Simulation summary

## zinc-blende mercury(II) telluride, ε_[111] = -1%, uniaxial
Stillinger-Weber (force field) results
strain energy: 0.487 meV/atom
uniaxial stress (tension positive): -0.460 GPa

## 2H-tungsten(IV) telluride
rev-vdW-DF2 results
atomic volume: 26 Å3/atom

## TaSb$_2$N$_3$ (P4/mmm, tetragonal)
GGA-PBEsol results
density of electronic states g(E) within roughly 0.2 eV on either side of the Fermi level: 0.542 states/eV per atom

## Sc4Au3Tl (R-3m), at 3 GPa
LDA results
density of electronic states g(E) within roughly 0.2 eV on either side of the Fermi level: 0.882 states/eV per atom

## ordered Mg$_2$PtSn$_{0.5}$Ge$_{0.5}$ (P$\bar{6}$m2, hexagonal)
LDA results
remark: doubtful: it includes the strain energy of another functional's geometry
formation enthalpy: -0.6 eV per atom

## titanium niobium silicide TiNbSi$_4$ (P$\bar{1}$, triclinic)
vdW-DF results
density of electronic states g(E) within roughly 0.4 eV on either side of the Fermi level: 0.424 states/eV per atom

## Ti2Ni2Si (Immm)
HSE results
remark: doubtful: it includes the strain energy of another functional's geometry
formation enthalpy: -0.6 eV per atom

## hcp indium metal (P6$_3$/mmc, hexagonal), relaxed from Cmcm
GGA-PBEsol results
atomic volume: 26 Å3/atom
observed: In (I4/mmm): volume 26.02 Å³/atom (diffraction)